{"formula": "CuCoTi", "sg": "No. 129", "xc": "MACE-MPA-0 (machine-learned potential)", "wavenumber of the lowest-lying optical phonon at the Brillouin zone centre (negative if imaginary) [cm⁻¹]": 92.44}
{"formula": "ZnNa2Br2I2", "sg": "No. 1", "xc": "PET-MAD-S 1.6 (machine-learned potential)", "remark": "doubtful: it relaxed to a cell whose proportions differ from the given one's by over 8%; without LO-TO splitting", "ω_max(Γ) [cm⁻¹]": 207}
{"formula": "Ti4K2O9", "sg": "No. 12", "case": "+1.2% [010] uniaxial strain", "xc": "DFT (PBEsol)", "theoretical energy gap [eV]": 3.13, "experiment": "unstrained Ti4K2O9 (C2/m): band gap 3.54 eV (optical absorption edge)"}
{"formula": "Fe3Cr", "sg": "No. 187", "xc": "DFT (PBEsol)", "density of states within about 0.2 eV of the Fermi energy [states/eV per atom]": 1.314, "mean Fermi speed [10⁵ m/s]": 2.726}
{"formula": "BiScMg2O6", "sg": "No. 146", "xc": "hybrid DFT (HSE06)", "theoretical min. direct gap [eV]": 3.822, "hole effective mass mh* harmonically averaged over directions [m_0]": 2.230}
{"formula": "Nb3B4", "sg": "No. 71", "case": "(100) in-plane biaxial strain of +2%", "xc": "hybrid DFT (HSE06)", "volume per atom [Å³ per atom]": 10.6, "experiment": "unstrained Nb3B4 (Immm): volume 10.97 Å³/atom (diffraction)"}
{"formula": "SnNa2Te3", "sg": "No. 36", "xc": "PET-MAD-S 1.6 (machine-learned potential)", "polycrystalline shear modulus in the Voigt-Reuss-Hill approximation [GPa]": 5.24, "modulus of elasticity (Hill average) [GPa]": 14.20, "Voigt-Reuss-Hill Poisson ratio ν_VRH": 0.355, "polycrystalline longitudinal elastic wave velocity vl [km/s]": 2.450, "aggregate shear-wave velocity VS [km/s]": 1.162, "ΘD (elastic) [K]": 114.7}
{"formula": "Pt2Ta3ZrGe4", "sg": "No. 8", "case": "+0.5% [001] uniaxial strain", "xc": "DFT (r2SCAN)", "volume per atom [Å³ per atom]": 16.9}
{"formula": "NaAlSiTe4", "sg": "I-4", "xc": "SevenNet-l3i5 (machine-learned potential)", "polycrystalline shear modulus in the Voigt-Reuss-Hill approximation [GPa]": 4.40, "modulus of elasticity (Hill average) [GPa]": 12.15, "elastic constant C11 [GPa]": 29.20, "elastic constant C12 [GPa]": 10.57, "elastic constant C13 [GPa]": 14.60, "elastic constant C33 [GPa]": 18.03}
{"formula": "NiMoTiSi3", "sg": "No. 38", "xc": "DFT (r2SCAN)", "volume per atom [Å³ per atom]": 13.6}
{"formula": "GaHg2LiSe4", "sg": "No. 82", "xc": "DFT (PBEsol)", "remark": "doubtful", "static dielectric constant ε0": 15.7}
{"formula": "cubic Hf3N4", "case": "+2.4% [111] uniaxial strain", "xc": "HISS", "effective mass of electrons [m_0]": 0.39}
{"formula": "NbHfSrNaO6", "sg": "No. 129", "xc": "hybrid DFT (HSE06)", "calculated density [g/cc]": 6.083, "mean distance to the closest neighbouring atom [Å]": 2.139, "a-axis length [Å]": 5.697, "lattice parameter c [Å]": 8.039}
{"formula": "AsNO", "sg": "No. 24", "xc": "hybrid DFT (HSE06)", "theoretical min. direct gap [eV]": 4.700, "hole effective mass mh* harmonically averaged over directions [m_0]": 2.278, "polycrystalline shear modulus in the Voigt-Reuss-Hill approximation [GPa]": 31.98, "modulus of elasticity (Hill average) [GPa]": 77.70, "Voigt-Reuss-Hill Poisson ratio ν_VRH": 0.215, "polycrystalline longitudinal elastic wave velocity vl [km/s]": 4.778}
{"formula": "ZrTiCN", "sg": "No. 160", "case": "-2.4% [1-100] uniaxial strain", "xc": "DFT (r2SCAN)", "volume per atom [Å³ per atom]": 11.1}
{"formula": "BiCr2Te6", "sg": "No. 162", "case": "alternating spin-up and spin-down (11-20) planes", "xc": "HLE17", "density of states within about 0.4 eV of the Fermi energy [states/eV per atom]": 0.586, "maximum local spin moment [μB]": 3.561}
{"formula": "Sc6Se5", "sg": "No. 12", "xc": "PET-MAD-S 1.6 (machine-learned potential)", "volume per atom [Å³ per atom]": 21.1}
{"formula": "WV4C4O", "sg": "No. 166", "xc": "PET-MAD-S 1.6 (machine-learned potential)", "volume per atom [Å³ per atom]": 9.3}
{"formula": "Cs2TeCl2Br4", "sg": "No. 139", "xc": "PET-OMat-S+D3(BJ) (machine-learned potential)", "elastic constant C44 [GPa]": 8.30, "Voigt-Reuss-Hill Poisson ratio ν_VRH": 0.260, "polycrystalline longitudinal elastic wave velocity vl [km/s]": 2.305, "aggregate shear-wave velocity VS [km/s]": 1.314, "ΘD (elastic) [K]": 132.3}
{"formula": "TiFe2Al", "sg": "P4/mmm", "case": "-0.75% biaxial strain in the (100) plane", "xc": "DFT (r2SCAN)", "remark": "without LO-TO splitting", "ω_max(Γ) [cm⁻¹]": 333}
{"formula": "Al3InSb2As2", "sg": "No. 160", "case": "(0001) in-plane biaxial strain of -1.5%", "xc": "DFT (r2SCAN)", "remark": "doubtful: the gap is so narrow that the bands may be crossed or inverted", "theoretical energy gap [eV]": 0.12}
{"formula": "BaSn", "sg": "P63/mmc", "xc": "TPSS", "remark": "doubtful: it includes the strain energy of another functional's geometry", "formation energy [eV/atom]": -0.56}
{"formula": "MnIr", "sg": "No. 123", "case": "(001) in-plane biaxial strain of +1.5%", "xc": "DFT (PBEsol)", "strain perpendicular to the (001) plane [%]": -1.263}
{"formula": "Cu5Mn", "sg": "No. 38", "xc": "DFT (r2SCAN)", "remark": "not the ground state", "density of states within about 0.2 eV of the Fermi energy [states/eV per atom]": 0.380, "degree of spin polarisation around EF [%]": -19.33, "maximum local spin moment [μB]": 3.959}
{"formula": "Ta5C3P2", "sg": "No. 166", "case": "+3% [0001] uniaxial strain, lateral dimensions fixed", "xc": "PET-OMat-S (machine-learned potential)", "energy relative to the unstrained structure [meV per atom]": 10.41, "uniaxial tensile stress (negative in compression) [GPa]": 8.768}
{"formula": "SnZnTi6", "sg": "No. 123", "case": "+1.5% equibiaxial strain in (001), other strain components zero", "xc": "DFT (PBEsol)", "density of states within about 0.2 eV of the Fermi energy [states/eV per atom]": 1.092, "energy relative to the unstrained structure [meV per atom]": 5.193, "average in-plane stress (σxx + σyy)/2 (tensile > 0) [GPa]": 3.802}
{"formula": "AlIn3Zn2O8", "sg": "No. 166", "xc": "revTPSS", "effective mass of electrons [m_0]": 0.21}
{"formula": "HfCsBr3", "sg": "No. 194", "xc": "MACE-MPA-0 (machine-learned potential)", "volume per atom [Å³ per atom]": 33.3}
{"formula": "VN2S6", "sg": "No. 146", "xc": "PBEsol+SOC", "theoretical energy gap [eV]": 0.00}
{"formula": "Ni3Mn2", "sg": "No. 139", "xc": "DFT (PBEsol)", "remark": "not the ground state; doubtful: it relaxed to a cell whose proportions differ from the given one's by over 8%", "volume per atom [Å³ per atom]": 11.3}
{"formula": "Ru5Pt4", "sg": "I4/mmm", "xc": "DFT (r2SCAN)", "volume per atom [Å³ per atom]": 14.3}
{"formula": "LaSrO4", "sg": "No. 12", "case": "C2/m atomic arrangement with 64% mixed pairs", "xc": "DFT (r2SCAN)", "formation energy [eV/atom]": -2.49}